Simulation summary

Bi₂CoAlO₆ (space group #146) by HSE06 -> theoretical lowest direct band-gap energy E_dir 3.233 eV
SnF₂ (space group #92) by LDA -> theoretical lowest direct band-gap energy E_dir 3.739 eV
cubic perovskite PbTiO₃, optimization started from an orthorhombic Pmmm cell by GW (G0W0@PBE) -> theoretical lowest direct band-gap energy E_dir 3.061 eV
orthorhombic ZnGeN₂ (space group #33), biaxially strained by -1.5% in the (001) plane by LDA -> theoretical lowest direct band-gap energy E_dir 2.067 eV; vs observed: unstrained ZnGeN2 (Pna21): band gap = 3.2 eV
Li₂TaPO₆ (space group #148) by RPBE -> theoretical lowest direct band-gap energy E_dir 3.895 eV
CaHfO₂F₂ (space group #160) by HSE06@PBE -> theoretical lowest direct band-gap energy E_dir 7.682 eV
ordered Al₀.₇₅Ga₀.₂₅Sb₀.₅As₀.₅ (space group #35), biaxially strained by +2.4% in the (001) plane by HSE06@PBE -> theoretical lowest direct band-gap energy E_dir 0.972 eV
HfSiC₂ (space group #186), uniaxial strain ε = +1.5% along [11-20] by LDA -> theoretical lowest direct band-gap energy E_dir 1.131 eV
MnPS₃ (space group #12), (001) biaxial strain, ε_∥ = +2%, ε_⊥ = 0 by LDA -> theoretical lowest direct band-gap energy E_dir 0.653 eV; vs observed: unstrained MnPS3 (C2/m): band gap = 3.0 eV
Rb₂HfF₆ (space group #164) by GW (G0W0@PBE) -> theoretical lowest direct band-gap energy E_dir 10.46 eV
rutile HfO₂ (space group #136) by PBE -> theoretical lowest direct band-gap energy E_dir 3.900 eV; vs observed: HfO2 (monoclinic, P21/c): smallest direct gap = 5.61 eV (powder, 300 K, diffuse reflectance)
CdHgPBr (space group Pmm2), +1% uniaxial strain along [010] by HSE06@PBE -> theoretical lowest direct band-gap energy E_dir 1.853 eV